Computed values

Compound	Space group	Case	Functional	Remark	CBM effective mass [m₀]	lab value
SrFe2HfO6	R3	+3% biaxial strain in the (0001) plane, other dimensions held	optB88-vdW	doubtful	4.32	-
PbHgSe2	-	sheet	LDA	-	0.06	-
Li2PbSb2O7	I4/mmm	-	PBE	doubtful: the gap is so narrow that the bands may be inverted	0.34	-
barium phosphide (Ba3P4)	Fdd2, No. 43	-	TASK	-	0.69	-
zinc indium gallium oxide (Zn3InGaO6)	R3m, No. 160	+3% strain applied along the [0001] axis	PBE	-	0.16	unstrained Zn3InGaO6 (R-3m): electron mass = 0.2 m_e (Seebeck coefficient against carrier density)
cubic AlLaO3	-	(111) plane strained biaxially by +4.5%, remaining dimensions unchanged	PBE+D3(BJ)	-	0.64	-
CdI2	-	sheet, +1% biaxial strain in its plane	r²SCAN	-	0.49	-
In2GaP3	P3m1	-	PBEsol	-	0.07	-
4H-SZn	P6_3mc, No. 186	(0001)-plane biaxial strain: +0.5%	LDA	-	0.17	unstrained SZn (hexagonal (C6v)): electron mass = 0.28 m_e (single crystal)
ZrGe3O8	C222	-3% biaxial strain in the (100) plane, other dimensions held	PBE	-	0.39	-
GeMgO2	P2_1/m, No. 11	-	PBE+D3(BJ)	-	0.82	-
barium strontium titanium oxide (BaSrTi2O6)	Pmm2, No. 25	+0.8% strain applied along the [001] axis	PBEsol	-	0.65	-
ScPb2NbO6	Amm2	-4.5% biaxial strain in the (100) plane, other dimensions held	PBE	doubtful	1.06	-
B4BaLi8O12Sr	Cmmm, No. 65	-	PBEsol	-	0.63	-
Ga3In2N9Sc3Y	P31m, No. 157	-1% strain applied along the [1-100] axis	PBEsol	doubtful	0.55	-
Ba2F3H3Na2	P-4m2, No. 115	-	PBEsol	doubtful	1.07	-